First-principles data

1. PbNiBr6 in P42/m: r2SCAN+rVV10 formation energy from the elements -0.6 eV per atom
2. SrCd2As2 in P-3m1: r2SCAN meta-GGA mass density 5.94 g/cm³, formation energy with respect to competing phases -92 meV/atom, cohesive energy (E_coh) 2.72 eV per atom
3. y-YPS: r2SCAN meta-GGA cell volume per atom 13 Å3/atom; vs lab value: volume = 12.79 Å³/atom (diffraction)
4. double perovskite Ca2TiSiO6: r2SCAN+U calculated smallest direct gap 2.97 eV
5. CsLiHgSe2 in I-4m2: r2SCAN meta-GGA formation energy from the elements -1.1 eV per atom
6. Rb2MgHfO4 in P2/c: r2SCAN meta-GGA calculated smallest direct gap 4.31 eV
7. CaMnGe in P4/nmm: r2SCAN+rVV10 maximum on-site magnetic moment 3.88 Bohr magnetons, Js 0.00 T, energetic preference for ferromagnetism over the lowest-lying alternative ordering -329.1 meV per magnetic atom; vs lab value: ordered moment = 3.34 μB (powder, for Mn, neutron diffraction)
8. Pd2ZnAl in P4/mmm: r2SCAN meta-GGA shear modulus μ 42 GPa, Young's modulus (Y) 115 GPa